{"formula": "rhombohedral Pb3Si", "sg": "R3m", "xc": "PBE", "average DOS within approximately ±0.2 eV of the Fermi level [states/eV per atom]": 0.300, "Fermi-surface average of vF [10⁵ m/s]": 5.487}
{"formula": "hexagonal CeYIr6B4", "sg": "P6/mmm", "case": "on the lattice of CeYCo6B4", "xc": "r2SCAN", "average DOS within approximately ±0.4 eV of the Fermi level [states/eV per atom]": 0.366}
{"formula": "orthorhombic ordered PtGe0.5Si0.5", "sg": "Pmc2_1", "case": "+1.12% shear strain between [001] and [100]", "xc": "MACE-MPA-0 (machine-learned potential)", "elastic strain energy [meV atom⁻¹]": 0.289, "τ_shear [GPa]": 0.516}
{"formula": "monoclinic WO2", "sg": "P2_1/c", "xc": "PBE", "average DOS within approximately ±0.4 eV of the Fermi level [states/eV per atom]": 0.231}
{"formula": "trigonal BeZnSeTe", "sg": "P3m1", "case": "+1.5% biaxial strain in the (0001) plane", "xc": "PBEsol", "strain perpendicular to the (0001) plane [%]": -0.708}
{"formula": "orthorhombic CdZn5Te6", "sg": "C222", "xc": "HSE06@PBE", "calculated E_gap [eV]": 1.32}
{"formula": "InGa2SbBi2", "sg": "P3m1", "case": "+0.75% biaxial strain in the (0001) plane", "xc": "r2SCAN+D3(BJ)", "mean atomic volume [A^3/atom]": 33.0}
{"formula": "monoclinic NbWTi2O8", "sg": "P2/m", "case": "+2% biaxial strain in the (010) plane", "xc": "PET-OMAD-S (machine-learned potential)", "mean atomic volume [A^3/atom]": 11.1}
{"formula": "orthorhombic Nb2V2CN3", "sg": "Imm2", "case": "+1.5% uniaxial strain along [001]", "xc": "PET-MAD-S 1.6 (machine-learned potential)", "mean atomic volume [A^3/atom]": 10.0}
{"formula": "orthorhombic TlInTi2S6", "sg": "Pmm2", "xc": "PBE0", "remark": "doubtful: the step to a band edge, which was taken from another method's bands, may not hold here", "calculated direct gap Eg,dir [eV]": 1.900}
{"formula": "orthorhombic TaNb2C3", "sg": "Immm", "case": "+1% biaxial strain in the (001) plane", "xc": "PET-OMAD-S (machine-learned potential)", "lowest q = 0 optical phonon frequency ν_opt (minus sign if imaginary) [cm⁻¹]": 103.0}
{"formula": "tetragonal Pb2ZrNbO6", "sg": "P4mm", "case": "+2.4% biaxial strain in the (001) plane", "xc": "SevenNet-l3i5 (machine-learned potential)", "mean atomic volume [A^3/atom]": 15.0}
{"formula": "monoclinic Li2TeO3", "sg": "Cc", "case": "-1% biaxial strain in the (100) plane", "xc": "PBE", "calculated E_gap [eV]": 2.83}
{"formula": "orthorhombic InGa3As2Sb2", "sg": "Cmm2", "case": "+2% biaxial strain in the (001) plane", "xc": "SevenNet-0 (machine-learned potential)", "lowest q = 0 optical phonon frequency ν_opt (minus sign if imaginary) [cm⁻¹]": 60.84}
{"formula": "GeSi11", "sg": "Cm", "xc": "MACE-MPA-0 (machine-learned potential)", "bulk modulus B [GPa]": 85}
{"formula": "Ta2O5", "sg": "Cmmm", "case": "-1% uniaxial strain along [010]", "xc": "PBE", "remark": "without LO-TO splitting", "maximum zone-center phonon frequency (no LO-TO splitting) [cm⁻¹]": 851}
{"formula": "monoclinic MoSeTe", "sg": "C2/m", "xc": "LDA", "remark": "doubtful: it includes the strain energy of another functional's geometry", "relative energy E_rel (reference: Pm ordering) [meV atom⁻¹]": 6.482}
{"formula": "beta-NaS", "case": "+0.5% biaxial strain in the (0001) plane", "xc": "PBEsol", "remark": "doubtful", "static k value": 8.0}
{"formula": "LaAlO3", "sg": "P3m1", "xc": "r2SCAN", "formation energy [eV/atom]": -3.04, "measured": "LaAlO3 (perovskite, R-3c): formation enthalpy = -1801.6 kJ/mol (298 K)"}
{"formula": "tetragonal PbTiO3", "sg": "I4/mcm", "xc": "PET-MAD-S 1.6 (machine-learned potential)", "mean atomic volume [A^3/atom]": 12.2, "measured": "PbTiO3 (P4mm): volume = 12.68 Å³/atom (298 K, diffraction)"}
{"formula": "anti-Ruddlesden-Popper Ca4P2O", "case": "+2.25% biaxial strain in the (110) plane", "xc": "WC", "effective mass of electrons [mₑ]": 0.27}
{"formula": "rhombohedral Li2ZrMoO6", "sg": "R3", "xc": "PBEsol", "crystallographic density Dx [g/cc]": 4.645, "avg. NN distance rNN [Å]": 1.934, "a [Å]": 5.157, "length of lattice vector c [Å]": 13.83, "Mo-site bond length averaged over the 6 nearest neighbours [Å]": 1.923}
{"formula": "rhombohedral Zr2PtNiSn2", "sg": "R3m", "xc": "PBE", "formation energy [eV/atom]": -0.84}
{"formula": "hexagonal CoInSn2", "sg": "P-6m2", "xc": "r2SCAN", "formation energy [eV/atom]": 0.12}
{"formula": "rutile GeO2", "sg": "P4_2/mnm", "case": "at 3 GPa", "xc": "GW (G0W0 from PBE)", "calculated E_gap [eV]": 3.84, "measured": "GeO2 (rutile, P42/mnm) at ambient pressure: band gap = 4.68 eV (10 K, optical absorption)"}
{"formula": "cubic Au4In7Sn", "sg": "P-43m", "xc": "PBE", "average DOS within approximately ±0.4 eV of the Fermi level [states/eV per atom]": 0.356}
{"formula": "trigonal Cd2ZnS2Se", "sg": "P3m1", "xc": "PBEsol", "reciprocal of the direction-averaged inverse hole effective mass [mₑ]": 0.288}
{"formula": "orthorhombic ZrNiSi2", "sg": "Pmn2_1", "xc": "WC", "average DOS within approximately ±0.2 eV of the Fermi level [states/eV per atom]": 0.283}
{"formula": "LuNbSe4", "sg": "P-6m2", "case": "+0.5% biaxial strain in the (0001) plane", "xc": "PBE", "average DOS within approximately ±0.2 eV of the Fermi level [states/eV per atom]": 1.085}
{"formula": "orthorhombic MoSnS2Te2", "sg": "Imm2", "xc": "SevenNet-l3i5 (machine-learned potential)", "mean atomic volume [A^3/atom]": 28.6}
{"formula": "orthorhombic ZnPbPSb", "sg": "Pmm2", "xc": "revPBE", "remark": "doubtful: it includes the strain energy of another functional's geometry", "formation energy [eV/atom]": 0.12}
{"formula": "high quartz (SiO2)", "case": "+1.5% shear strain between [11-20] and [1-100]", "xc": "HSE06@PBE", "calculated E_gap [eV]": 7.37, "measured": "unstrained SiO2 (quartz, P3121): band gap = 9.0 eV (approximate)"}